formula & symmetry & case & measured & theory & remark & result \\
\hline
Pb$_3$S$_2$Se(100) surface & Immm, #71 & 10.5 Å film & - & optPBE-vdW & - & ionisation energy 4.56 eV \\
CoCuIn$_2$ & P4/mmm, #123 & neutral In antisite on the Cu site, 32-atom cell & - & r²SCAN & doubtful: the result may have an error that comes from the set-up or the analysis & mean outward displacement of first-shell atoms from the defect site 0.059 Å \\
Ca$_2$CuN$_2$ & I4/mmm, #139 & - & - & HSE06 & - & average DOS within approximately ±0.4 eV of the Fermi level 0.502 states/eV per atom \\
Ga$_5$AlP$_6$ & P-4m2, #115 & Mg dopant on a Ga site (site 3 of 3), 1 in 20 & - & r²SCAN & - & lattice parameter a 3.861 Å; lattice constant c 16.47 Å; average bond length at the dopant site (4 nearest neighbors) 2.473 Å; ΔV$_{atom}$/V$_{atom}$ 0.744 % \\
Li2O & Fm-3m & Re substituting for Li, 3.85% Re & undoped Li2O (Fm-3m): band gap 8.0 eV & HSE06 & - & calculated largest eigenvalue gap in the neighborhood of the Fermi level 2.570 eV; calculated HOMO-LUMO energy gap ΔE$_{HL}$ 2.525 eV \\
A15 Ti$_3$Pd & - & Ta dopant on a Ti site, 1 in 24 & - & r²SCAN & - & average DOS within approximately ±0.4 eV of the Fermi level 1.194 states/eV per atom \\
HfZr$_2$S$_3$Se$_3$ & Cm, #8 & - & - & rev-vdW-DF2 & - & formation energy -1.54 eV atom⁻¹ \\
CaH$_2$O$_2$ & P2$_1$/c, #14 & neutral O vacancy (5-fold site), 40-atom cell, from the pure elements & - & PBEsol & - & E$_{form}$ 4.17 eV \\
Ti2C & I41/amd & Ru substituting for Ti, 1 in 16 & - & HSE06 & - & average DOS within approximately ±0.4 eV of the Fermi level 0.473 states/eV per atom \\
Pb$_5$S$_3$SeTe(100) surface & Imm2, #44 & 4.3 Å film & - & HISS+SOC & - & calculated minimum direct band gap 1.430 eV \\
W$_2$O$_3$I$_4$ & C2/m, #12 & - & - & SCAN+rVV10 & - & calculated bandgap 0.00 eV \\
Sc$_4$C$_2$Bi & R-3m, #166 & Ge dopant on a Bi site, 1 in 4 & - & optB88-vdW & doubtful: it includes the strain energy of another functional's geometry & ΔE$_{sub}$ -0.25 eV \\
Sr2Cu7AgAs4 & Cc & far pair & - & SOGGA11 & doubtful: it includes the strain energy of another functional's geometry & pair association energy (negative favors association) 0.025 eV \\
BaAuSn & P63/mmc & (11-20) surface, 7.0 Å film & - & HSE06 & - & calculated bandgap 0.00 eV \\
RuRhAl$_2$ & Fm-3m, #225 & - & - & r²SCAN & - & average volume per atom 13.2 Å3/atom \\
WMoS2Se2 & - & sheet & - & r²SCAN & doubtful & E$_{vac}$ − E$_{CBM}$ 4.45 eV \\